Simulation summary

Crystal; Symmetry; Case; expt.; Method; Theoretical energy band gap [eV]
S3TeWZr; P3m1, trigonal; -; -; HSE06; 0.0
GeSe4Sn; Cmmm, orthorhombic; -; -; r2SCAN+rVV10; 0.0
GeHInSr; P3m1, trigonal; in the unit cell of SrInSnH; -; LDA (VWN); 0.2
Ca4Nb2Se9; P63/m; -; -; HSE06; 1.9
Hf2Se6Sn; P-3m1, trigonal; +1.5% equibiaxial strain in (0001), other strain components zero; -; N12-SX; 1.3
BaSnO3; R-3; -; BaSnO3 (perovskite, Pm-3m): band gap = 3.1 eV; r2SCAN; 3.5
STa6Te3; Amm2, orthorhombic; -2% uniaxial deformation along [010]; -; HISS+SOC; 0.0
hexagonal HgO; -; +2.4% [0001] uniaxial strain, lateral dimensions fixed; unstrained HgO (Pnma): band gap = 1.9 eV (powder); B3PW91; 3.1
Br3H4NSn; R3, rhombohedral; -; -; GAM; 2.3
Ga2Te3; I4_1md, tetragonal; -; Ga2Te3 (sphalerite, F-43m): band gap = 1.35 eV (298 K); AK13; 1.8
wurtzite BAs; P63mc; -4.5% uniaxial strain along [0001]; unstrained BAs (cubic (zinc blende), F-43m): band gap = 1.82 eV (single crystal, 300 K, UV-visible absorption); CAM-B3LYP; 4.4
LuCuSi; P63mc; +1% biaxial strain in the (0001) plane; -; HSE06; 0.0
ClH2I3La2; P3m1, trigonal; -; -; HSE06+D3; 4.2
AlO4Sb; Cmcm, orthorhombic; in the unit cell of AlAsO4; -; HSE06; 3.4
HfIr2Mg; Fm-3m, cubic; in the unit cell of MgTiIr2; -; LAK; 0.0
Al3PAsSb; Cm; -; -; GW (G₀W₀@HSE06); 1.7
CoPtSi4; R-3m, rhombohedral; -; -; PBEsol+DMFT; 0.0
Ag2BeI4; I-42m, tetragonal; -; -; DD-r2SCANH; 4.4
SrCaI4; Cmmm; -; -; HSE06; 4.7
Fr2WOCl5; I4mm; +3% biaxial strain in the (001) plane, other dimensions held; -; optB86b-vdW; 0.0
F4FeLi; Cmmm, orthorhombic; -; -; HSE06; 4.6
Br3Cl3CsGeSc; P1, triclinic; in the unit cell of RbScGeBr3Cl3; -; r2SCAN; 3.1
CsZnBiF6; P312; -; -; HSE06; 5.9
Nb2Ru3Sc; P4/mmm, tetragonal; -; -; rev-vdW-DF2; 0.0